| Crystal | Space group | Case | Method | Atomic volume [Å^3/atom] | experiment |
|---|---|---|---|---|---|
| hexagonal Ni2Ir3La | P6/mmm | - | DFT (PBEsol) | 15.9 | - |
| trigonal GaB3As3Sb | P3m1 | - | hybrid DFT (HSE06) | 16.8 | - |
| Si3GeC6 | Cm | -1.5% biaxial strain in the (100) plane | hybrid DFT (HSE06) | 9.8 | - |
| trigonal ordered Ta0.5Nb0.5MoC | P3m1 | - | MACE-MPA-0 (machine-learned potential) | 13.0 | - |
| monoclinic Cd2K2STe2 | C2/m | - | DFT (r2SCAN) | 33.6 | - |
| orthorhombic CuW5 | Cmmm | - | EAM (force field) | 15.5 | - |
| MgZn4Se5 | R-3m | - | SevenNet-0 (machine-learned potential) | 19.7 | - |
| rock-salt sodium bromide | Fm-3m | -1% [110] uniaxial strain | PET-OMAD-S+D3(BJ) (machine-learned potential) | 24.4 | unstrained NaBr (Fm-3m): volume = 26.64 Å³/atom (diffraction) |
| rhombohedral GaZnAsS | R3m | - | DFT (PBEsol) | 21.0 | - |
| tetragonal ScSbSe | P4/nmm | +3% [001] uniaxial strain | hybrid DFT (HSE06) | 24.5 | - |
| tetragonal CdLiCsSe2 | I-4m2 | - | hybrid DFT (HSE06) | 29.0 | - |
| CdI2-type hafnium diselenide | - | +2% [0001] uniaxial strain | r2SCAN+D3(BJ) | 25.5 | - |
| rhombohedral Ba3Sb2O8 | R-3m | under biaxial strain of -2.4% in the (0001) plane | DFT-LDA | 16.1 | - |
| monoclinic Al2GaN2P | P21 | - | DFT-LDA | 13.0 | - |
| Ta2W2Cu | I4/mmm | - | vdW-DF2 | 17.2 | - |
| rhombohedral Rb3SbTe3 | R3m | - | hybrid DFT (HSE06) | 44.5 | - |